First-principles data

gamma-titanium monohydride [No. 131] by PBE+rVV10L => volume 9.9 Å³ per atom
SrZn2P2 [No. 164] by r2SCAN => volume 20.5 Å³ per atom
PdReTe4 [No. 164], pressurized to 1.5 GPa by LDA => density of states within about 0.2 eV of the Fermi level 0.892 states/eV per atom
Fe2CoNi [No. 99], uniaxially strained by +0.75% along [100] by EAM (force field) => volume 11.4 Å³ per atom
fluorite-type Al2Au by PBE (remark: without LO-TO splitting) => highest zone-center phonon 252 cm⁻¹
TiVO4 [No. 14] by PBE => shortest distance from V to another atom 1.913 Å
Lu2CoC4 [No. 72] by PBE => largest spin moment on one atom 0.380 μB
TiPtSi2 [No. 31] by MACE-MPA-0 (machine-learned potential) => volume 14.3 Å³ per atom
BiRuO3 [No. 161] by WC => density of states within about 0.2 eV of the Fermi level 0.697 states/eV per atom
ordered CoGe1.75Si0.25 [No. 5], uniaxially strained by +0.75% along [100] by RPBE => density of states within about 0.4 eV of the Fermi level 0.419 states/eV per atom
TlBiSe2 (thallium bismuth diselenide) [No. 166], pressurized to 6 GPa by r2SCAN => melting point 1258 K; vs expt.: TlBiSe2 (R-3m) at ambient pressure: melting point 720 °C
MnFePtPd [No. 99] by MACE-MPA-0 (machine-learned potential) (remark: not the ground state) => bulk modulus 170 GPa
TaW3 [Ama2], +2.25% uniaxial strain along [001] by PBE => density of states within about 0.2 eV of the Fermi level 0.644 states/eV per atom, energy relative to the unstrained cell 5.454 meV/atom, uniaxial stress, positive in tension 4.858 GPa
SnS2 (stannic sulfide) [No. 72] by GW (G₀W₀@PBE) => computed band gap 3.30 eV; vs expt.: SnS2 (hexagonal, P-3m1): band gap 2.22 eV (300 K)
Mn11ZnO16 [No. 5] by PBE+U => computed gap between filled and empty bands at the mesh's k-points, which can be wider than the band gap (0 if under 0.1 eV) 1.27 eV
KLuS2 (potassium lutetium sulfide) [No. 166] by vdW-DF => computed band gap 2.48 eV; vs expt.: optical gap 4.03 eV (at room temperature, by photoluminescence excitation, on Eu-doped single-crystalline platelets)
high quartz (silicon(IV) oxide), uniaxially strained by +1% along [0001] by Vashishta (force field) => lowest optical phonon at the zone centre (negative if imaginary) -98.96 cm⁻¹
alpha-molybdenum(IV) telluride, uniaxially strained by +1.5% along [11-20] by HSE06 => computed smallest direct gap 1.361 eV; vs expt.: MoTe2 (P63/mmc): smallest direct gap 1.06 eV (roughly, as the A exciton's energy, at an unstated temperature, by spectroscopic ellipsometry, on exfoliated multilayer flakes)
Na3PAs2I2 [No. 42] by HSE06 => computed band gap 1.72 eV
Lu4AlNbO10 [No. 9], ε_biax = +3% in the (001) plane by PBE => lattice constant a 15.30 Å, lattice constant b 7.059 Å, lattice constant c 10.55 Å, density 6.769 g/cm³, mean distance to the nearest neighbour 1.948 Å, shortest distance from Al to its first shell of neighbours 1.782 Å
Rb2SiF6 [Fm-3m], -1% uniaxial strain along [111] by PBEsol (remark: without LO-TO splitting) => highest zone-center phonon 714 cm⁻¹; vs expt.: unstrained Rb2SiF6 (Fm-3m): highest zone-centre phonon 732 cm⁻¹ (powder, infrared absorption in Nujol mull)
beta-YPS, ε_biax = -1% in the (100) plane by HSE06@PBE => computed smallest direct gap 6.640 eV
WMo2 [Fmmm], +2% biaxial strain in the (100) plane by PBE => lattice constant a 3.127 Å, lattice constant b 4.571 Å, lattice constant c 13.73 Å, density 12.71 g/cm³, mean distance to the nearest neighbour 2.768 Å, shortest distance from Mo to its first shell of neighbours 2.768 Å
zinc-blende gallium(III) antimonide, uniaxial strain ∥ [110]: +3%, transverse dimensions constant by PBE => lowest optical phonon at the zone centre (negative if imaginary) 198.7 cm⁻¹
Na5LiSe6 [No. 189], pressurized to 6 GPa by PBEsol => change in volume -14.79 %
CsH2AsO4 [P21/m] by MACE-MPA-0 (machine-learned potential) => volume 16.7 Å³ per atom; vs expt.: CsH2AsO4 (Fdd2): volume 15.72 Å³/atom (diffraction)
VSnS4, isolated sheet, biaxial strain ε_∥ = -2% by PET-OMat-S (machine-learned potential) => energy relative to the unstrained cell 8.090 meV/atom, mean in-plane stress, positive in tension -1.853 N/m
MoSi2C3 [No. 44], uniaxially strained by -0.75% along [100] by r2SCAN => density of states within about 0.2 eV of the Fermi level 0.366 states/eV per atom
NiCuAl2 [No. 99] by PBEsol => density of states within about 0.2 eV of the Fermi level 0.312 states/eV per atom, mean Fermi velocity 6.639 10⁵ m/s
GeSi2O6 [No. 5] by PBE => lowest optical phonon at the zone centre (negative if imaginary) 114.0 cm⁻¹, mean electronic relative permittivity 2.617, long-wavelength refractive index (mean over directions) 1.618
ZrTi3Si2Ge2 [No. 25] by SCAN => density of states within about 0.2 eV of the Fermi level 0.442 states/eV per atom
PbSiO4 [No. 82] by PBEsol => computed smallest direct gap 2.337 eV